Calculated properties

crystal	space group	experimental value	theory	result
Ni3IrCu2	Fddd	-	r2SCAN	resistivity times mean free path along worst axis 14.6 ×10⁻¹⁶ Ω m²; spin polarisation of current 62 %
Mn$_{2}$Mo$_{3}$O$_{8}$	P6$_{3}$mc	electronic permittivity 4 (single crystal, along c, oscillator fit of polarised infrared reflectivity)	r2SCAN+U shifted to the HSE06 gap	refractive index at long wavelengths 2.61; electronic permittivity 6.79; refractive index at 589 nm 2.83; birefringence at long wavelengths 0.460; birefringence at 589 nm 0.593; onset of direct absorption at 1 per μm 2.69 eV
MgUB$_{2}$O$_{7}$	Pbcm	-	r2SCAN	distance to the next valence band 0.03 eV
K2FeF4	I4/mmm	-	HSE06	sizes of the largest moments within atomic spheres (Fe) 3.44 μB